First-principles data

| formula | symmetry | system | theory | remark | result | measured |
|---|---|---|---|---|---|---|
| WZ aluminum arsenide | - | biaxially strained by +1.2% in the (10-10) plane | DFT-PBEsol | - | calculated band gap Eg 1.48 eV | unstrained AlAs (phase not stated): band gap 2.2 eV (at 0 or 4 K) |
| ordered Cd0.5Hg0.5Se | Pmn2_1 | - | DFT (r2SCAN) | - | mean atomic volume 29.2 Å^3/atom | - |
| calcium fluoride | Pnma | - | HSEsol | - | calculated Eg (direct) 9.916 eV | CaF2 (Fm-3m): smallest direct gap 12.1 eV (far-UV reflectance) |
| H2CdO2 | - | sheet, +1% biaxial strain in its plane | DFT (r2SCAN) | - | lowest Γ-point phonon frequency excluding acoustic modes (imaginary reported as negative) 223.7 cm⁻¹ | - |
| BaSrTi2O6 | P4mm | +1.5% biaxial strain in the (001) plane | rSCAN | - | strain-induced change in total energy 5.272 meV atom⁻¹; average in-plane stress (tensile positive) 4.894 GPa | - |
| PtNiSi2 | P2_1 | biaxially strained by +3% in the (001) plane | TPSS | - | DOS within ~0.4 eV of EF 0.312 states/eV per atom; average in-plane stress (tensile positive) 4.246 GPa | - |
| ordered In0.5Ga1.5O3 | Cm | biaxially strained by +1.5% in the (001) plane | GFN1-xTB (tight binding) | - | mean atomic volume 12.1 Å^3/atom | - |
| VWC2 | Pmm2 | ε_biax = -4.5% in the (001) plane, all other strains zero | DFT-PBEsol | - | DOS within ~0.2 eV of EF 0.605 states/eV per atom; average electron speed at the Fermi level 3.430 10⁵ m/s; strain-induced change in total energy 121.5 meV atom⁻¹; average in-plane stress (tensile positive) -49.50 GPa | - |
| YScAl2O6 | P-3m1 | - | MACE-MPA-0 (machine-learned potential) | - | mean atomic volume 11.3 Å^3/atom | - |
| ordered Al0.75In0.25 | Pm-3m | - | MACE-MPA-0 (machine-learned potential) | - | lowest Γ-point phonon frequency excluding acoustic modes (imaginary reported as negative) 100.2 cm⁻¹ | - |
| MoSi2-type Au2Al | I4/mmm | - | MACE-MPA-0 (machine-learned potential) | without LO-TO splitting | top zone-centre optical mode 173 cm⁻¹ | - |
| carbon | - | freestanding sheet, uniaxially strained in-plane by +4%, normal to a shortest lattice vector | AM05 | - | CBM depth below vacuum 4.35 eV | - |